GAM gives trigonal Rb3HCl2 (P-3m1, #164) an average electron effective mass of 0.48 m0.
MS-PBEl predicts that tetragonal MnCu (P4/mmm, #123) (with the lattice vectors of MnPd) has a magnetic moment per atom of 0.00 μB per atom.
PET-MAD-S 1.6 (machine-learned potential) predicts that WRh2Cu (Pmmm) has an incompressibility of 219 GPa.
DFT-PBEsol gives orthorhombic Ga2PN (Pmc21, #26) a V/N of 15.3 Å³ per atom.
DFT-PBEsol gives tetragonal YAg5As (P4/mmm, #123) an incompressibility of 88 GPa.
HSE06+D3(BJ) predicts that triclinic AuGaTe2 (P1, #1) ((001) plane strained biaxially by +1%) has a calculated energy gap of 0.93 eV.
r2SCAN50 predicts that orthorhombic FeTeSe (Pmn21, #31) has a calculated minimum direct band gap of 3.747 eV.
HSE06+D3(BJ) predicts that monoclinic SO3 (P21/c, #14) ((001) in-plane biaxial strain of +2.25%, no out-of-plane cell relaxation) has a calculated energy gap of 7.69 eV.
MACE-MPA-0 (machine-learned potential) gives rhombohedral Ca2BiNbO6 (R-3, #148) (remark: without LO-TO splitting) a highest Γ-point phonon frequency of 686 1/cm.
DFT (LDA) gives trigonal ordered AlAs0.25Sb0.75 (P3m1, #156) a speed of sound (shear waves, polycrystal) of 2.791 km s⁻¹ and an elastic Debye temperature θ_D of 308.8 K.
DFT (LDA) gives Ga5N4Sb (R3m) (remark: doubtful) an average DOS within approximately ±0.2 eV of the Fermi level of 0.136 states/eV per atom.
RPA@r2SCAN predicts that ScMoCr4 (F-43m) has a ΔE_f of 0.03 eV atom⁻¹.
optB88-vdW predicts that Na2MgC2O6 (R-3) has a ΔE_f of -2.10 eV atom⁻¹.
EAM (force field) gives tetragonal ZrTa7 (P4/mmm, #123) a V/N of 18.5 Å³ per atom.
DFT-PBEsol predicts that B19 TiAu (Pmma, #51) ((001) plane strained biaxially by +1.5%) has a magnetic moment per atom of 0.28 μB per atom.
DFT (r2SCAN) gives V2Fe (Cmcm) (on the lattice of Ti2Fe) (remark: doubtful; without LO-TO splitting) a highest Γ-point phonon frequency of 270 1/cm.
hybrid DFT (HSE06) gives tetragonal K2FeGeTe4 (I-42m, #121) (remark: doubtful: the cell isn't fully relaxed) a ΔE_f of -0.64 eV atom⁻¹.
DFT (r2SCAN) predicts that Ag2GeTeO6 (R3) (on the lattice of Ag2SiTeO6) has a softest optical mode frequency at q = 0 (negative if unstable) of 80.63 1/cm.
MS-PBEl gives Ta3Sn2PbSe6 (P-62m) a ΔE_f of -0.57 eV atom⁻¹.
DFT-PBEsol predicts that monoclinic Cd4Hg2S3TeSe2 (Cm, #8) has a softest optical mode frequency at q = 0 (negative if unstable) of 24.00 1/cm.
DFT (r2SCAN) gives rhombohedral Ag2GeCdCl6 (R3, #146) (remark: without LO-TO splitting) a highest Γ-point phonon frequency of 253 1/cm.
rVV10 predicts that trigonal NbPtS2Se2 (P-3m1, #164) has a calculated energy gap of 0.00 eV.
hybrid DFT (HSE06) predicts that cubic CsRbS (F-43m, #216) has a V/N of 42.6 Å³ per atom.
DFT (r2SCAN) predicts that BiVO4 (C2) has a V/N of 15.4 Å³ per atom. Measurements on BiVO4 (Pbcn) find a volume of 13.51 Å³/atom (diffraction).
hybrid DFT (HSE06) gives LaZrPt2Ge2 (P-3m1) a ΔE_f of -1.19 eV atom⁻¹.
HSEsol predicts that tetragonal PtAl5 (I4/mcm, #140) has a V/N of 16.6 Å³ per atom.
hybrid DFT (HSE06) predicts that orthorhombic ScTa5 (Cmmm, #65) has a calculated energy gap of 0.00 eV.
SCAN+rVV10 predicts that monoclinic MoAs2 (C2/m, #12) ((001) plane strained biaxially by -0.8%) has an average DOS within approximately ±0.2 eV of the Fermi level of 0.293 states/eV per atom.
optB88-vdW predicts that rhombohedral HfTe2 (R-3m, #166) has a calculated energy gap of 0.00 eV.
DFT (r2SCAN) gives trigonal Y2ZrAg3 (P-3m1, #164) (with the lattice vectors of Y2ZrRh3) a calculated energy gap of 0.00 eV.
PET-OMAD-S+D3(BJ) (machine-learned potential) gives monoclinic CuAlSTe (Cc, #9) ((001) plane strained biaxially by +2%) a strain energy of 3.304 meV atom⁻¹ and a mean biaxial stress (tension positive) of 1.249 GPa.
DFT (r2SCAN) predicts that YPdZn (Cmcm) has an electron-phonon coupling constant λ of 0.375 and an electronic mean free path at room temperature of 7.847 nm.